Q: What does DFT-PBE give for orthorhombic I (Cmce) (remark: it relaxed far from the starting structure)?
A: The lattice constant a is 9.134 Å, the lattice constant b is 4.615 Å and the lattice constant c is 9.827 Å.
As measured, it has a = 7.27, b = 4.79, c = 9.793 Å (diffraction, on the paper's own axes).

Task: estimate the HSE06+D3 result for orthorhombic molybdenum hemicarbide.
Answer: lattice constant a 4.650 Å, lattice constant b 5.940 Å and lattice constant c 5.130 Å
In experiments on it, a = 4.731 Å (powder XRD, on the paper's own axes).